Calculated properties

## ordered Ir2Ge0.5Si0.5 (R-3m, rhombohedral)
MACE-MPA-0 (machine-learned potential) results
volume per atom: 16 Å^3/atom

## GeSi2 (P3m1, trigonal), -1% strain applied along the [0001] axis
PW91 results
volume per atom: 21 Å^3/atom

## In4GaAs5 (I-4m2)
PBE results
volume per atom: 28 Å^3/atom

## ordered Zn2Sn0.5Si0.5O4 (F-43m, cubic)
PET-OMat-S (machine-learned potential) results
volume per atom: 11 Å^3/atom

## Ga2SSe2 (P3m1, trigonal), at a pressure of 3 GPa
r²SCAN+rVV10 results
volume per atom: 20 Å^3/atom

## InB2AsSb2 (I-4m2)
PET-MAD-S 1.6 (machine-learned potential) results
volume per atom: 22 Å^3/atom

## 2H delafossite silver aluminate
PBE results
volume per atom: 11 Å^3/atom
experiment: volume 11.09 Å³/atom (diffraction)

## pyrite-type ruthenium disulfide
PBE results
volume per atom: 15 Å^3/atom
experiment: volume 14.72 Å³/atom (diffraction)